DFT results

When BaCaLaNbO6 (Cm) is calculated with WC, the cell volume per atom is 15 Å^3/atom.
We ran OFR2 on TaCaBa₂O₆ (C2/m) and found that its electronic density of states near the Fermi level (within about 0.2 eV) is 0.973 states/eV per atom.
We ran LDA on AlIn3NPAs2 (Amm2) (remark: doubtful: it includes the strain energy of another functional's geometry) and found that its ΔE_mix vs. Amm2 Al₄NPAs₂ and Amm2 In₄NPAs₂ is 59.05 meV/atom.
We ran r²SCAN on CuLaSeTe (R3̄m) and found that its lowest optical-branch frequency at the BZ center (negative for an imaginary mode) is 27.52 1/cm.
We ran HSE on Sn₂Rh₃Sr (P6mm) (on the lattice of CaRh3Sn2) and found that its electronic density of states near the Fermi level (within about 0.2 eV) is 0.256 states/eV per atom.
When In2AlGaS2Se2 (Pm) is calculated with rev-vdW-DF2, the CBM effective mass is 0.13 m_0.
When RuTa₂Ti (I4/mmm) is calculated with r²SCAN, the electron-phonon resistivity at 300 K is 18 micro-ohm cm.
We ran DSH on silver antimony disulfide (AgSbS₂) (Pnma) and found that its theoretical band gap E_g is 2.1 eV. In experiments on AgSbS2 (phase not stated), the band gap is 1.72 eV.
We ran HSEsol on TiCoAgCu (P4mm) and found that its electronic density of states near the Fermi level (within about 0.2 eV) is 0.663 states/eV per atom and its mean Fermi speed is 2.727 10⁵ m/s.
When RbKCa2As2 (P4mm) is calculated with PET-OMat-S (machine-learned potential), the cell volume per atom is 35 Å^3/atom.
We ran HSE03 on ScCaTeSe (R3m) (on the lattice of CaYTeSe) and found that its theoretical band gap E_g is 0.0 eV.
We ran HSE06+D3 on C₂BiSbO₆ (R3m) and found that its cell volume per atom is 13 Å^3/atom.
When InZnTiHf (P4mm) is calculated with rev-vdW-DF2, the ΔE_f is -0.2 eV per atom.
When HfSe3 (P21/m) is calculated with optB88-vdW (remark: doubtful: the smearing may have much effect on the result; without LO-TO splitting), the highest-frequency Γ mode without LO–TO splitting is 267 1/cm. Experiment gives it a highest zone-centre phonon of 296 cm⁻¹ (298 K, Ag mode, Raman).
When MgCs₂I₂Br₂ (I4/mmm) is calculated with r²SCAN+D3(BJ)-ATM, the CBM effective mass is 0.40 m_0.
When Ag₃Mg₂Ba (P6/mmm) is calculated with HSE, the cell volume per atom is 25 Å^3/atom.
When YSc₃O₆ (R3̄) is calculated with GGA-PBEsol, the theoretical minimum vertical band gap is 4.097 eV.
We ran MACE-MPA-0 (machine-learned potential) on RbK4CuO2Te (P4/mmm) and found that its single-crystal elastic constant C44 is 4.06 GPa, its Poisson's ratio (Voigt–Reuss–Hill average) is 0.324, its polycrystalline P-wave velocity is 3.398 km s⁻¹, its v_t (polycrystal) is 1.736 km s⁻¹ and its Debye temperature from elastic wave velocities is 185.6 K.
We ran GGA-PBEsol on Ge4Se3S (Cm) (remark: doubtful) and found that its mean clamped-ion dielectric constant is 10.60 and its static refractive index n(0) averaged over directions is 3.255.
We ran GGA-PBEsol on SrSnO3 (C2/m) and found that its cell volume per atom is 15 Å^3/atom. Experimentally, SrSnO3 (Pnma) has a volume of 13.07 Å³/atom (diffraction).
We ran MS-PBEl on rock-salt zirconium(IV) carbide (Fm3̄m) (-3% biaxial strain in the (110) plane) and found that its electronic density of states near the Fermi level (within about 0.2 eV) is 0.139 states/eV per atom, its strain energy per atom is 39.64 meV/atom and its avg. in-plane stress (+ = tension) is -16.63 GPa.
We ran PET-MAD-S 1.6 (machine-learned potential) on TiZn2Ge (P4/mmm) (remark: without LO-TO splitting) and found that its highest-frequency Γ mode without LO–TO splitting is 270 1/cm.
We ran vdW-DF on AlMoSb (I4mm) and found that its cell volume per atom is 18 Å^3/atom.
We ran HSE on Nb5VMo2 (C2) and found that its cell volume per atom is 17 Å^3/atom.
When SnCd₂Te₂Se₂ (P2) (at 6 GPa) is calculated with B1WC, the cell volume per atom is 27 Å^3/atom.
We ran GGA-PBEsol on Pt₇Ru (Fm3̄m) (remark: without LO-TO splitting) and found that its highest-frequency Γ mode without LO–TO splitting is 205 1/cm.
When aluminum orthoniobate (AlNbO₄) (I4̄m2) is calculated with HSE, the theoretical band gap E_g is 3.1 eV.
We ran GGA-PBEsol on Zn₂SrGe₂ (P3̄m1) and found that its ρλ along the c-axis is 23.89 10⁻¹⁶ Ω m².
We ran MACE-MPA-0 (machine-learned potential) on GaNi₂Si (P6₃/mmc) and found that its ΔE_f is -0.3 eV per atom.
We ran LDA (VWN) on MoTiSiGe (Pmm2) and found that its electronic density of states near the Fermi level (within about 0.2 eV) is 0.484 states/eV per atom.
We ran HSE06+D3(BJ) on titanium(IV) telluride (TiTe₂) (P6₃mc) and found that its theoretical band gap E_g is 0.0 eV. As measured, TiTe2 (P-3m1) has a band gap of 0 eV (metallic, no gap).
We ran r²SCAN on In₂Zn₂MgO₆ (R3m) (-2% biaxial strain in the (11-20) plane) and found that its cell volume per atom is 12 Å^3/atom.